Crystal, Symmetry, System, experiment, Theory, Volume [Å³ per atom]
wurtzite InN, P63mc, -, volume 15.39 Å³/atom (diffraction), DFT-PBEsol, 15.5
cubic K₃Sb, -, -, volume 38.29 Å³/atom (diffraction), DFT-r2SCAN, 37.8
rhombohedral ordered Sc₀.₅In₀.₅N, R-3m, -, -, PET-MAD-S 1.6 (machine-learned potential), 11.9
zinc blende BP, -, -, volume 11.77 Å³/atom (diffraction), DFT-PBE, 11.7
α-TiAu, -, -, TiAu (Pm-3m): volume 17.23 Å³/atom (diffraction), DFT-PBE, 17.2
hexagonal La₂O₂S, -, -, volume 19.70 Å³/atom (diffraction), PBE+D3(BJ), 19.6
tetragonal As1 Nb1 Si1, P4/nmm, at 6 GPa, As1 Nb1 Si1 (P4/nmm) at ambient pressure: volume 16.04 Å³/atom (diffraction), DFT-r2SCAN, 15.6
CdSe, Fm-3m, -, CdSe (P63mc): volume 28.05 Å³/atom (diffraction), PET-OMat-S (machine-learned potential), 23.7